Computed values

L12 triiron aluminide
functional: DFT (LDA)
energy of formation: -0.17 eV per atom
expt.: Fe3Al (Fm-3m): formation enthalpy -78 kJ/mol (assessed experimental data)

Mg2Hg2S3Te (R3m)
functional: DFT-PBEsol
lowest optical phonon at the zone centre (negative if imaginary): 22.99 cm⁻¹

ordered Hf$_{0.5}$Ti$_{1.5}$N (Imma), fixed Ti$_{3}$VN$_{2}$ cell
functional: v2-sregTM
density of states within about 0.4 eV of the Fermi level: 0.436 states/eV per atom

Mg$_{2}$Al$_{2}$ZnS$_{6}$ (C2/m)
functional: DFT-PBEsol
volume: 17.5 Å³ per atom

La$_{2}$Pd$_{2}$Tl (P4/mbm)
functional: WC
remark: doubtful
density of states within about 0.2 eV of the Fermi level: 0.563 states/eV per atom

Ti$_{8}$P$_{2}$Sb$_{5}$As (Fmm2)
functional: DFT-HSE06
remark: doubtful: it includes the strain energy of another functional's geometry
energy of formation: -0.72 eV per atom

ordered Ba$_{0.75}$Sr$_{0.25}$Mg (P4/mmm)
functional: r2SCAN-L
density of states within about 0.2 eV of the Fermi level: 0.897 states/eV per atom

Nb$_{2}$Fe$_{3}$Co (R$\bar{3}$m)
functional: AM05
density of states within about 0.2 eV of the Fermi level: 1.518 states/eV per atom
spin polarisation near the Fermi level: -20.06 %
largest spin moment on one atom: 1.484 μB

ordered Hf$_{0.75}$Ti$_{0.25}$P (P3m1)
functional: DFT-PBEsol
density of states within about 0.2 eV of the Fermi level: 0.276 states/eV per atom
energy relative to the P-6m2 structure: -0.53 meV/atom

vanadium monotelluride (Cmcm), -2% (001) biaxial strain
functional: MACE-MPA-0+D3(BJ) (machine-learned potential)
energy relative to the unstrained cell: 4.843 meV/atom
mean in-plane stress, positive in tension: -1.745 GPa

SrCu2O2 (I41/amd)
functional: DFT-r2SCAN
remark: doubtful
mean electron mass: 0.53 electron masses

Ti$_{5}$Al$_{11}$ (P4mm)
functional: DFT-r2SCAN
volume: 15.7 Å³ per atom

K$_{2}$CaPbCl$_{6}$ (Fm$\bar{3}$m)
functional: PBEsol+D3(BJ)
mean electron mass: 0.56 electron masses

ordered Hf$_{0.5}$Ti$_{0.5}$O$_{2}$ (Cmmm)
functional: DFT-HSE06
calculated smallest direct gap: 3.908 eV
shear modulus (Hill average): 119.9 GPa
Young's modulus (Hill average): 308.4 GPa
Poisson's ratio (Hill average): 0.286
longitudinal speed of sound in a polycrystal: 7.509 km/s
transverse speed of sound in a polycrystal: 4.112 km/s

NiSn$_{4}$ (P3$_{1}$21), fixed IrSn$_{4}$ cell
functional: optB88-vdW
density of states within about 0.4 eV of the Fermi level: 0.450 states/eV per atom

LaAlTiO5 (C2/c)
functional: DFT-HSE06
lattice constant a: 6.844 Å
lattice constant b: 8.941 Å
lattice constant c: 7.114 Å
density: 4.880 g/cm³
mean distance to the nearest neighbour: 1.875 Å
β of the conventional cell: 113.3 °

Ru$_{2}$Sb$_{3}$ (R$\bar{3}$c)
functional: DFT-PBEsol
lowest optical phonon at the zone centre (negative if imaginary): 53.75 cm⁻¹

ZrS2O6 (P-3m1)
functional: DD-RSH-CAM
onset of strong absorption (10 per μm): 7.338 eV
reflectance at 589 nm: 7.183 %
refractive index at 589 nm: 1.732
extinction coefficient at 589 nm: 0.000
refractive index at 193 nm: 2.064
extinction coefficient at 193 nm: 0.000

Cd3STe2 (Imm2), on the lattice of Hg3STe2
functional: DFT-PBEsol
hole mass (harmonic mean over directions): 0.139 m_e
shear modulus (Hill average): 15.33 GPa
Young's modulus (Hill average): 41.11 GPa
Poisson's ratio (Hill average): 0.341
longitudinal speed of sound in a polycrystal: 3.390 km/s

dimagnesium titanate (I$\bar{4}$2d)
functional: DFT-PBEsol
calculated smallest direct gap: 4.295 eV

BaLi$_{4}$Sb$_{2}$ (R$\bar{3}$m)
functional: SCAN+rVV10
energy of formation: -0.88 eV per atom

GeBi2Sb2Se7 (P3m1)
functional: r2SCAN+rVV10
volume: 27.1 Å³ per atom

ordered CdS$_{0.8}$Se$_{0.2}$ (I4/m)
functional: DFT-r2SCAN
lattice constant a: 8.705 Å
lattice constant c: 5.512 Å
density: 6.117 g/cm³
mean distance to the nearest neighbour: 2.700 Å
shortest distance from S to its first shell of neighbours: 2.686 Å
longest distance from S to its first shell of neighbours: 2.765 Å

ScNiNSe (P4/mmm)
functional: PBEsol+DMFT
calculated band gap: 0.00 eV

IrCoAl$_{2}$ (P4/mmm), +3% (001) biaxial strain
functional: SCAN
density of states within about 0.2 eV of the Fermi level: 0.224 states/eV per atom
mean Fermi velocity: 6.182 10⁵ m/s
spin polarisation near the Fermi level: 25.17 %
largest spin moment on one atom: 0.653 μB

AuCu (Pm$\bar{3}$m)
functional: DFT-r2SCAN
density: 14.89 g/cm³
mean distance to the nearest neighbour: 2.662 Å
lattice constant a: 3.074 Å
mean distance from the Au site to its 8 nearest neighbours: 2.662 Å
expt.: AuCu (tetra-auricupride, P4/mmm): density 15.03 g/cm³

TiW6Al (R-3m)
functional: DFT-HSE06
calculated band gap: 0.00 eV

Al$_{2}$B$_{3}$N$_{3}$P$_{2}$ (I$\bar{4}$m2)
functional: vdW-DF-cx
calculated band gap: 0.00 eV

MnFe$_{6}$ (C2/m), uniaxial strain ε = +2% along [010]
functional: MEAM (force field)
remark: not the ground state
volume: 11.9 Å³ per atom

ordered TiP$_{0.5}$Sb$_{0.5}$ (P6$_{3}$/mmc), uniaxial strain ε = -1% along [11$\bar{2}$0]
functional: LDA+SOC
calculated band gap: 0.00 eV

FeCoSi (Pnma)
functional: HISS
net moment: 1.27 μB per atom

MnCo2Sn (Fm-3m), +0.5% biaxial strain in the (111) plane
functional: DFT-HSE06
calculated band gap: 0.00 eV